Simulation summary

- ordered LaIr2Si0.75Ge1.25 in C2: PET-MAD-S 1.6 (machine-learned potential) mean atomic volume 18.2 Å^3/atom
- intermetallic Ag5AuCu10 in Immm: EAM (force field) mean atomic volume 14.2 Å^3/atom
- calcium rhodium gallium silicide CaRh2GaSi in I4mm: SevenNet-l3i5 (machine-learned potential) mean atomic volume 17.8 Å^3/atom
- Fe2GeO5 in Cmcm: GGA-PBEsol mean atomic volume 10.8 Å^3/atom
- intermetallic MnFe2CoNi2 in P4/mmm: MACE-MPA-0 (machine-learned potential) mean atomic volume 11.6 Å^3/atom
- ordered IrRhZnAl0.25In0.75 in P-43m: r²SCAN mean atomic volume 14.6 Å^3/atom
- clausthalite (PbSe): r2SCAN+SOC mean atomic volume 29.3 Å^3/atom; vs expt.: volume 28.67 Å³/atom (298 K, diffraction)
- lithium tin fluoride Li2SnF6 in P321: HSE mean atomic volume 11.7 Å^3/atom
- B2 YRh: HSE mean atomic volume 19.8 Å^3/atom; vs expt.: volume 19.77 Å³/atom (diffraction)
- intermetallic NbMo5W in Pm: r²SCAN mean atomic volume 16.0 Å^3/atom
- intermetallic Ba3Ca4 in I4/mmm: r²SCAN mean atomic volume 52.2 Å^3/atom
- ZrMo2O8 in P-3m1: HSE06+D3 mean atomic volume 16.4 Å^3/atom; vs expt.: ZrMo2O8 (C2/c): volume 13.00 Å³/atom (diffraction)